DFT results

silicon carbide (SiC) (P3m1, No. 156), v_C[0] center (site 2 of 3), periodic cell with 24 atoms; DFT (PBE) (remark: doubtful); theoretical max. energy gap near EF: 0.387 eV [measured: undoped SiC (6H, P63mc): band gap = 3.0 eV (UV-Vis-NIR transmission)]